DFT results

Q: What does r²SCAN+rVV10 give for LaSbTe (space group P4/nmm)?
A: The volume per atom is 31.1 Å³/atom.

Q: What does r²SCAN give for LiMg4Sc(PO4)4 (space group P-1)?
A: The volume per atom is 12.5 Å³/atom.

Task: estimate the r²SCAN result for RePt8Ga7Sn8 (space group F-43m) (no spin).
Answer: volume per atom 19.9 Å³/atom

Q: What does r²SCAN give for ScSbS3 (space group Pnma)?
A: The volume per atom is 23.7 Å³/atom.

Q: What does r²SCAN give for Si64C (space group Cmm2) (non-spin-polarized)?
A: The volume per atom is 20.0 Å³/atom.

In experiments on RbLaW2O8 (C2/m), the volume is 14.68 Å³/atom (diffraction).
Task: estimate the r²SCAN result for RbLaW2O8 (space group C2/m).
Answer: volume per atom 14.7 Å³/atom

Experimentally, NbLiO3 (R-3) has a volume of 11.26 Å³/atom (diffraction).
Task: estimate the HSE06 result for ilmenite-type NbLiO3 (space group R-3).
Answer: volume per atom 11.2 Å³/atom

Task: estimate the r²SCAN+rVV10 result for Bi3O2Se3 (space group I4/mmm).
Answer: volume per atom 22.6 Å³/atom

Q: What does r²SCAN give for MgSc3C4 (space group Immm)?
A: The volume per atom is 12.1 Å³/atom.

Q: What does r²SCAN+D4 give for LaSe2S (space group Cmcm)?
A: The volume per atom is 24.3 Å³/atom.

Task: estimate the r²SCAN+rVV10 result for NbOBr2Cl (space group C2).
Answer: volume per atom 25.2 Å³/atom

Q: What does r²SCAN+rVV10 give for Ag2ZnSnS4 (space group I-42m)?
A: The volume per atom is 22.6 Å³/atom.

Task: estimate the PBEsol result for Cu2SrO2 (space group I41/amd).
Answer: volume per atom 14.3 Å³/atom

Q: What does r²SCAN give for Ru5InSr18Na6O36 (space group P-3)?
A: The volume per atom is 14.2 Å³/atom.

Task: estimate the r²SCAN result for GaSc2LiO (space group P4/mmm).
Answer: volume per atom 14.9 Å³/atom

Task: estimate the r²SCAN result for TiCuSn (space group P63mc).
Answer: volume per atom 16.8 Å³/atom

Q: What does r²SCAN give for Ba2ZrTiO6 (space group Fm-3m)?
A: The volume per atom is 13.7 Å³/atom.

Q: What does r²SCAN give for PbCo2Zr2 (space group Cmmm)?
A: The volume per atom is 18.3 Å³/atom.

Experiment gives BaC2O4·H2O (C2/m) a volume of 11.55 Å³/atom (293 K, diffraction).
Task: estimate the HSE06 result for BaC2O4·H2O (space group C2/m).
Answer: volume per atom 12.0 Å³/atom

Task: estimate the r²SCAN+U+rVV10 result for NbTi4O8 (space group Cm).
Answer: volume per atom 11.5 Å³/atom

Task: estimate the r²SCAN+rVV10 result for LaLuO3 (space group Pnma).
Answer: volume per atom 14.6 Å³/atom

Q: What does r²SCAN+rVV10 give for Sb2OF8 (space group C2/c)?
A: The volume per atom is 12.9 Å³/atom.

Experiment gives TiBa2Si2O8 (P4bm) a volume of 14.57 Å³/atom (diffraction).
Task: estimate the r²SCAN result for fresnoite (TiBa2Si2O8).
Answer: volume per atom 14.7 Å³/atom

Q: What does r²SCANh give for Ga15YAs12P4 (space group R3m)?
A: The volume per atom is 22.6 Å³/atom.

Q: What does r²SCAN give for MoTa7 (space group Cmmm)?
A: The volume per atom is 17.7 Å³/atom.

Q: What does HSE06 give for Cr4Sn3Ru(PO4)8 (space group Cm)?
A: The volume per atom is 11.8 Å³/atom.

Q: What does r²SCAN give for V2Li2Si5O13 (space group P-1)?
A: The volume per atom is 11.1 Å³/atom.

Q: What does r²SCAN give for Zr5CuPb3 (space group P63/mcm)?
A: The volume per atom is 21.9 Å³/atom.

Task: estimate the r²SCAN+rVV10 result for BeGa32Sn8Sb16Te8 (space group P1) (no spin).
Answer: volume per atom 28.6 Å³/atom

Q: What does r²SCAN+rVV10 give for Al2Sr3As4 (space group C2/c)?
A: The volume per atom is 26.6 Å³/atom.

Task: estimate the r²SCAN+rVV10 result for SrHgPb (space group P63mc).
Answer: volume per atom 29.7 Å³/atom

Q: What does r²SCAN+rVV10 give for lead-tin yellow type I (SnPb2O4) (space group P42/mbc)?
A: The volume per atom is 17.3 Å³/atom.